Calculated properties

Within r²SCAN, Zn2Rh4KP2 (I4/mmm) is found to have a formation energy of -0.65 eV per atom.

CrNiAs (F-43m) was studied in r²SCAN, where its largest atomic moment equals 3.06 μB, its magnetisation equals 0.81 T, its size of the spin polarisation at Fermi level equals 88 % and its lead of parallel spins over the best other order equals 136 meV per magnetic atom. In experiments on CrNiAs (P-62m), the ordered moment is 1.25 μB (powder, for Cr, neutron diffraction) and the net moment is 0.37 μB/atom (at 4.2 K, from magnetisation, by an Arrott plot, on a polycrystal).

ZnCoGe (Imm2) was studied in r²SCAN, where its net magnetic moment equals 0.00 μB per atom.

Ce3Sb (Pm-3m) (no spin) was studied in GGA-PBE, where its volume equals 26.7 Å³ per atom.